Formula; Space group; System; measured; Theory; Volume [Å³/atom]
1T-SnSe2; P-3m1; +1% biaxial strain in the (0001) plane; unstrained SnSe2 (P-3m1): volume = 25.74 Å³/atom (diffraction); LDA+SOC; 24.8
α-CsPbI3; -; at 1 GPa; CsPbI3 (Pnma) at ambient pressure: volume = 47.46 Å³/atom (295 K, diffraction); PET-OMAD-S+D3(BJ) (machine-learned potential); 44.1